gold tin antimonide (AuSn4Sb2) (C2/m, no. 12) was studied in r2SCAN, where its volume equals 29.3 Å³ per atom.
Within r2SCAN, intermetallic Ti4Cu3Ag3 (Amm2, no. 38) (remark: not the ground state) is found to have a volume of 15.5 Å³ per atom.
Within PBEsol, MoRh2Ni (Amm2) is found to have a volume of 13.1 Å³ per atom.
Within PET-OMat-S (machine-learned potential), Co4NiPd3 (P-6m2) is found to have a volume of 12.7 Å³ per atom.
Within PBEsol, ordered Ba0.25Sr0.25Ca0.5ZnSn (C2/m, no. 12) is found to have a volume of 25.8 Å³ per atom.
cerium nickel aluminum silicide (Ce2Ni2Al3Si5) (Cm, no. 8) was studied in HSE06, where its volume equals 16.1 Å³ per atom.
hafnium zirconium gallium silicide (Hf2Zr2GaSi) (C2, no. 5) was studied in OFR2, where its volume equals 19.1 Å³ per atom.
Within PET-OMat-S (machine-learned potential), intermetallic V6CoRh (Pm-3, no. 200) is found to have a volume of 13.1 Å³ per atom.
lead cadmium tin telluride (PbCdSn2Te4) (Imma, no. 74) was studied in PBEsol, where its volume equals 30.6 Å³ per atom.
Within PBEsol, Cr2CoIrC (C2/m) is found to have a volume of 10.4 Å³ per atom.
Within MACE-MPA-0 (machine-learned potential), SrPtAs (P-6m2) is found to have a volume of 23.8 Å³ per atom.
AgCdGaTe2Se (Cc, no. 9) was studied in HSE06, where its volume equals 30.3 Å³ per atom.
Within PET-OMat-S (machine-learned potential), CaY2Ag6 (P6/mmm) is found to have a volume of 22.8 Å³ per atom.
V2CS (R-3m) was studied in PBEsol, where its volume equals 11.1 Å³ per atom.
Y2C electride (R-3m, no. 166) was studied in r2SCAN, where its volume equals 23.2 Å³ per atom. Experiment gives it a volume of 22.71 Å³/atom (diffraction).
Within HSE06, LaBS3 (P21/m) is found to have a volume of 22.0 Å³ per atom.
MgB2S4 (I4/m, no. 87) was studied in MACE-MPA-0 (machine-learned potential), where its volume equals 17.6 Å³ per atom.
Within HSE06, intermetallic CoNiCu3 (Cm, no. 8) (remark: doubtful) is found to have a volume of 11.8 Å³ per atom.
intermetallic Co5Ga6 (Immm, no. 71) was studied in PBEsol, where its volume equals 12.2 Å³ per atom.
Ti4MnCo (P2/m) was studied in PBEsol, where its volume equals 13.8 Å³ per atom.
Within LDA, NiAs-type NiPo is found to have a volume of 19.6 Å³ per atom.
tungsten aluminum germanide (W2Al3Ge) (Amm2, no. 38) was studied in r2SCAN, where its volume equals 15.1 Å³ per atom.
Within HSE06, Ti3SiO8 (P3m1, no. 156) is found to have a volume of 22.1 Å³ per atom.
Within MACE-MPA-0 (machine-learned potential), intermetallic HfGa3 (Fmmm, no. 69) is found to have a volume of 17.1 Å³ per atom. Measurements on HfGa3 (I4/mmm) find a volume of 17.01 Å³/atom (diffraction).